SbNO (I212121), -3% uniaxial strain along [001] by MS2 → electron effective mass 0.47 m_e
SnH8 (I-4m2), at 1 GPa by GLLB-SC → calculated smallest direct gap 8.745 eV
In4N2PAs (Pmm2, orthorhombic), at 4.5 GPa by PBEsol → volume 19.6 Å³/atom
FePtPdCu (F-43m) by PBEsol → lowest optical phonon at the zone centre (negative if imaginary) 137.3 cm⁻¹
Ti3MoCo2Si2Ge (Ima2) by r²SCAN → volume 13.7 Å³/atom
Ge (P43212), +1.5% biaxial strain in the (100) plane by HSE06 → reflectance at 589 nm 55.92 %, refractive index at 589 nm 6.078, extinction coefficient at 589 nm 2.248, refractive index at 193 nm 0.999, extinction coefficient at 193 nm 2.622 [measured: unstrained Ge (Fd-3m): refractive index = 4 (rounded)]
VCdF6 (Fm-3m, cubic), spins ferromagnetic by B1WC → magnetic moment 0.12 μB/atom
BiInS2 (C2/m, monoclinic) by HSE06 → calculated band gap 0.00 eV
Ni3In (P63/mmc), +3% biaxial strain in the (0001) plane by r²SCAN → density of states within about 0.2 eV of the Fermi level 0.799 states/eV per atom, spin polarisation near the Fermi level -53.78 %, largest spin moment on one atom 0.296 μB
HfCuF6 (R-3) by PBEsol → density of states within about 0.2 eV of the Fermi level 0.556 states/eV per atom, spin polarisation near the Fermi level -100 %, largest spin moment on one atom 0.779 μB
C5H4N2O2 (P21/m, monoclinic), at 1 GPa by r2SCAN+rVV10 → volume 8.9 Å³/atom [measured: C5H4N2O2 (P21/m) at ambient pressure: volume = 10.17 Å³/atom (293 K, diffraction)]
Ca3Sr3As4Sb2 (P-62m, hexagonal) by PET-OMAD-S+D3(BJ) (machine-learned potential) → bulk modulus 45 GPa
Zn2SnCaO4 (Pmm2, orthorhombic) by r²SCAN → electron effective mass 0.57 m_e
Np (P4/nmm, tetragonal), +3.6% biaxial strain in the (001) plane, other dimensions held by PBEsol+SOC → density of states within about 0.2 eV of the Fermi level 3.142 states/eV per atom, mean Fermi velocity 1.340 10⁵ m/s
Cu2SnZnO4 (P2/m), at 16 GPa by HSE06 → onset of strong absorption (10 per μm) 4.026 eV, reflectance at 589 nm 14.41 %, refractive index at 589 nm 2.224, extinction coefficient at 589 nm 0.000, refractive index at 193 nm 1.540, extinction coefficient at 193 nm 0.925
Al3InN2Sb2 (Cmm2, orthorhombic) by r²SCAN → density of states within about 0.2 eV of the Fermi level 0.254 states/eV per atom
Gd3AsO7 (C2221, orthorhombic) by MACE-MPA-0 (machine-learned potential) → volume 13.2 Å³/atom
Mn8Ge (I4/mmm), -0.8% biaxial strain in the (001) plane by HSEsol → calculated band gap 0.00 eV
SnGe3Pb6 (I-4m2, tetragonal), -3% biaxial strain in the (001) plane by v2-sregTM → density of states within about 0.2 eV of the Fermi level 0.172 states/eV per atom
C18H10Cl2O2Te2 (P-1, triclinic) by HSE06+D3(BJ) (remark: doubtful: it includes the strain energy of another functional's geometry) → formation energy -0.05 eV/atom
ZrCr2S4 (C2/m, monoclinic), spins alternating (001) planes by HSE06 → calculated band gap 0.00 eV
Ag3NiCo4 (R-3m, rhombohedral) by r²SCAN → density of states within about 0.2 eV of the Fermi level 0.812 states/eV per atom, spin polarisation near the Fermi level -63.04 %, largest spin moment on one atom 1.968 μB
Co4Ru (I4/m, tetragonal) by PBEsol → density 10.43 g/cm³, mean distance to the nearest neighbour 2.455 Å, lattice constant a 5.544 Å, lattice constant c 3.490 Å, mean distance from the Ru site to its 12 nearest neighbours 2.480 Å
Zn4Pd4MgLi3 (Cm, monoclinic) by SevenNet-l3i5 (machine-learned potential) → bulk modulus 93 GPa